First-principles data

When scheelite-type ScVO₄ is calculated with HSE06 hybrid DFT, the computed largest spacing between adjacent energy levels near the Fermi level is 4.113 eV and the computed energy separation between the highest filled and lowest empty states is 4.113 eV. When ScVO4 (I41/amd) is measured, the optical gap is 3.49 eV (77 K, lowest band of the luminescence excitation spectrum).
We ran HSE06 hybrid DFT on monoclinic Cd₄Hg₃Se₃Te₄ in Cm and found that its computed largest spacing between adjacent energy levels near the Fermi level is 0.346 eV and its computed energy separation between the highest filled and lowest empty states is 0.346 eV.
We ran DFT (PBEsol) on Fr2ZnTe2 in C2/c and found that its computed largest spacing between adjacent energy levels near the Fermi level is 1.718 eV and its computed energy separation between the highest filled and lowest empty states is 1.718 eV.
We ran MS1 on substitutional Bi on the Sn site (site 2 of 2) in orthorhombic K₃AuSn₄ in Pmmn (substitution level 1/16) (remark: doubtful) and found that its computed largest spacing between adjacent energy levels near the Fermi level is 0.202 eV.
When trigonal Ba₅Cr₅O₁₄ in P3̄m1 is calculated with HSE06 hybrid DFT (remark: not the ground state; doubtful), the computed largest spacing between adjacent energy levels near the Fermi level is 1.526 eV.
We ran HSE06 hybrid DFT on trigonal ordered Cd₀.₅Zn₀.₅S₀.₃₇₅Se₀.₆₂₅ in P3m1 and found that its computed largest spacing between adjacent energy levels near the Fermi level is 1.797 eV and its computed energy separation between the highest filled and lowest empty states is 1.797 eV.
We ran DFT-LDA on substitutional Br on the Cl site (1-fold site) in monoclinic PtTeCl₂ in P2₁/m (substitution level 1/16) and found that its computed largest spacing between adjacent energy levels near the Fermi level is 1.212 eV and its computed energy separation between the highest filled and lowest empty states is 1.212 eV.
When substitutional Sn on the Bi site in rhombohedral RbK₂BiI₆ in R3 (substitution level 1/4) is calculated with HSE06 hybrid DFT, the computed largest spacing between adjacent energy levels near the Fermi level is 2.074 eV, the computed energy separation between the highest filled and lowest empty states is 0.602 eV, the total magnetization of the cell is 1 μB and the highest spin moment of any atom is 0.222 μB.
We ran r2SCAN+D4 on monoclinic HgZn₂SSe₂ in Cm and found that its computed largest spacing between adjacent energy levels near the Fermi level is 0.924 eV and its computed energy separation between the highest filled and lowest empty states is 0.924 eV.
When substitutional Pb on the Ga site (next to 3 As and 1 P) in orthorhombic Ga₇P₄As₃ in Imm2 (substitution level 1/14) is calculated with HSE06 hybrid DFT, the computed largest spacing between adjacent energy levels near the Fermi level is 0.840 eV and the computed energy separation between the highest filled and lowest empty states is 0.000 eV.
We ran HSEsol on P substituting for Si (site 4 of 4) in TiSi4C5 in Cm (1 in 12) and found that its computed largest spacing between adjacent energy levels near the Fermi level is 2.076 eV and its computed energy separation between the highest filled and lowest empty states is 0.000 eV.
When a neutral Te self-interstitial in monoclinic TeSe₅ in C2 (supercell of 36 atoms) is calculated with PBE0@PBE (remark: doubtful), the computed largest spacing between adjacent energy levels near the Fermi level is 1.243 eV and the computed energy separation between the highest filled and lowest empty states is 1.243 eV.
We ran HISS on substitutional P on the S site in tetragonal Mg₂CuGaS₄ in I4̄2m (substitution level 1/16) and found that its computed largest spacing between adjacent energy levels near the Fermi level is 1.695 eV, its computed energy separation between the highest filled and lowest empty states is 1.286 eV, its total magnetization of the cell is 1 μB and its highest spin moment of any atom is 0.286 μB.
When KClF6 in R-3 is calculated with GW (G0W0@r2SCAN), the computed largest spacing between adjacent energy levels near the Fermi level is 6.372 eV and the computed energy separation between the highest filled and lowest empty states is 6.372 eV.
We ran HISS on a neutral vacancy on the Se sublattice (site 5 of 5) in a sheet of VPt₂SSe₅ (supercell of 27 atoms) and found that its computed largest spacing between adjacent energy levels near the Fermi level is 1.314 eV, its computed energy separation between the highest filled and lowest empty states is 1.314 eV, its total magnetization of the cell is 3 μB and its highest spin moment of any atom is 1.275 μB.
When a neutral Hf self-interstitial in rhombohedral SrHfO₃ in R3̄ (supercell of 30 atoms) is calculated with HSE06 hybrid DFT, the computed largest spacing between adjacent energy levels near the Fermi level is 3.552 eV and the computed energy separation between the highest filled and lowest empty states is 0.341 eV. In the lab, undoped SrHfO3 (cubic perovskite, Pm-3m) shows a band gap of 6.1 eV.